Ba3In2O5F2 (I4/mmm): theory against experiment

Lattice constant c
- lab: 22.82 Å (joint powder X-ray and neutron refinement)
- calculated, PBEsol: 22.54 Å

Lattice constant a
- lab: 4.18 Å (joint powder X-ray and neutron refinement)
- calculated, PBEsol: 4.186 Å